Q: What does LDA give for sillimanite (Al$_2$O$_5$Si) (#62)?
A: The calculated lowest direct band-gap energy E$_{dir}$ is 5.298 eV.
In experiments on Al2O5Si (Pnma), the band gap is 9.1 eV (single crystal, XPS valence edge plus core-level electron energy loss onset).

Task: estimate the vdW-DF2 result for CsI$_2$KO$_{12}$Ti$_2$ (#5) (under biaxial strain of +1.6% in the (001) plane).
Answer: calculated lowest direct band-gap energy E$_{dir}$ 1.993 eV

Task: estimate the HSE06 result for As$_4$HgIn$_4$Se (#160) (applied [0001]–[1$\bar{1}$00] shear of +1.5%).
Answer: calculated lowest direct band-gap energy E$_{dir}$ 0.265 eV

Task: estimate the r2SCANh result for InGaAl3Sb5 (Cm).
Answer: calculated lowest direct band-gap energy E$_{dir}$ 1.509 eV

Task: estimate the HSE06 result for Cu$_2$In$_2$MgS$_5$ (#1).
Answer: calculated lowest direct band-gap energy E$_{dir}$ 1.151 eV

Q: What does DD-RSH-CAM give for AlGa$_4$NP$_4$ (#1) (under biaxial strain of -2.4% in the (001) plane)?
A: The calculated lowest direct band-gap energy E$_{dir}$ is 2.420 eV.

Q: What does HSE06 give for BiK$_4$Na$_2$Sb (#187) ([1$\bar{1}$00] axis strained uniaxially by -1.2%)?
A: The calculated lowest direct band-gap energy E$_{dir}$ is 0.585 eV, the strain energy is 0.576 meV per atom and the uniaxial stress (+ tensile, − compressive) is -0.352 GPa.

Q: What does DD-r2SCANH give for CaF$_6$NaY (#143)?
A: The calculated lowest direct band-gap energy E$_{dir}$ is 12.83 eV.

Task: estimate the MS-PBEl result for BiCl$_6$Cu$_2$Tl (#148).
Answer: calculated lowest direct band-gap energy E$_{dir}$ 2.054 eV

Q: What does sX-LDA give for CF5NS2 (P-1) (at 4.5 GPa)?
A: The calculated lowest direct band-gap energy E$_{dir}$ is 4.167 eV.

Q: What does HSE06 give for B$_2$CdO$_4$ (#87) (cell parameters taken from MgB$_2$O$_4$)?
A: The calculated lowest direct band-gap energy E$_{dir}$ is 5.557 eV and the harmonic average of the effective mass of holes over crystal directions is 1.373 mₑ.

Task: estimate the HSE06 result for CaPb$_2$Se$_4$Sr (#10).
Answer: calculated lowest direct band-gap energy E$_{dir}$ 2.052 eV and harmonic average of the effective mass of holes over crystal directions 0.323 mₑ